DFT results

half-Heusler ZrIrSb by hybrid DFT (HSE06) => calculated band gap 2.08 eV; vs measured: optical gap = 1.9 eV (diffuse reflectance)
rhombohedral Y8SnBi3Te4 in R-3m by r2SCAN+rVV10 => unscreened plasma energy of free electrons 3.99 eV, lowest plasmon 15.34 eV, sunlight absorbed by an opaque piece 62 %, daylight through a 10 nm film 41 %, width of hyperbolic range 0.00 eV, mean interband ε2 from 800 to 2500 nm 2.2
tetragonal FeAl5 in I4/mcm by DFT (r2SCAN) => shear modulus 53.5 GPa, Young's modulus 135 GPa, Poisson ratio 0.26, density 3.37 g/cm³, hydrostatic bulk modulus 95.0 GPa, universal anisotropy index 0.55
tetragonal La2Pd3AgAs4 in P-4m2 by DFT (r2SCAN) => states at the Fermi level 0.33 per eV per atom
orthorhombic CaNi5P2 in Immm by DFT (r2SCAN) => resistivity times mean free path along worst axis 16.0 ×10⁻¹⁶ Ω m², spin polarisation of current 8 %
Sc3HfTi2N6 in C2/m by DFT (r2SCAN) => bulk modulus 248 GPa
orthorhombic Ti6TaRu5 in Immm by DFT (r2SCAN) => elastic constant (C44) 76.6 GPa, elastic constant (C55) 115 GPa, elastic constant (C66) 75.6 GPa
YbAgF4 in I4/mcm by DFT (r2SCAN) => nearest neighbours (Yb–F) 2.25 Å, nearest neighbours (Ag–F) 2.36 Å
orthorhombic Ni14RhCu in Amm2 by DFT (r2SCAN) => mean Bader basin volume (Ni) 10.7 Å³, mean Bader basin volume (Rh) 14.1 Å³, mean Bader basin volume (Cu) 10.3 Å³
trigonal Ba3ScSn2O9 in P-3m1 by DFT (r2SCAN) (remark: metallic, and in good metals electrons carry most of the heat) => bulk over shear modulus 1.77, longitudinal sound speed 6.29 km/s, transverse sound speed 3.57 km/s, mean sound speed 3.97 km/s, Debye temperature 486 K, minimum lattice thermal conductivity 1.3 W/(m K)
rhombohedral Ce2CoRu3 in R-3m by DFT (r2SCAN) => electrons per atom (filled shells, Ce 5d) 2.5, band centre from the Fermi level (filled shells, Ce 5d) -2.57 eV, electrons per atom (filled shells, Ce 4f) 1.1, band centre from the Fermi level (filled shells, Ce 4f) -1.02 eV, electrons per atom (filled shells, Co 3d) 7.6, band centre from the Fermi level (filled shells, Co 3d) -2.81 eV
monoclinic K2Ag2HgCl6 in C2/m by r2SCAN+rVV10 => electron mass (at 6° from a) 0.62 m_e, electron mass (at 6° from the normal to the ab plane) 0.65 m_e, electron mass (along b) 0.72 m_e
tetragonal Ca2MgPd2 in P4/mbm by DFT (r2SCAN) => absorption of a small sphere in water (400 to 700 nm) 34 μm²/μm³, absorption of a small sphere in water (700 to 1350 nm) 5.3 μm²/μm³
orthorhombic K3MoN3 in Cmcm by DFT (r2SCAN) => electron density of states mass 1.1 m_e, effective density of conduction states at 300 K 2.7e+19 per cm³, distance to the next conduction band 1.20 eV, hole mass 5.3 m_e, hole density of states mass 9.9 m_e, effective density of valence states at 300 K 7.8e+20 per cm³
trigonal CuAuNb2S4 in P-3m1 by DFT (r2SCAN) => gap slope with pressure -22.0 meV/GPa, calculated gap slope with log volume 2.22 eV, calculated least direct gap slope with log volume -0.01 eV, hydrostatic bulk modulus 101 GPa
MnAsO4·H2O in C2/c by r2SCAN+U => distance to the next valence band of its spin 0.00 eV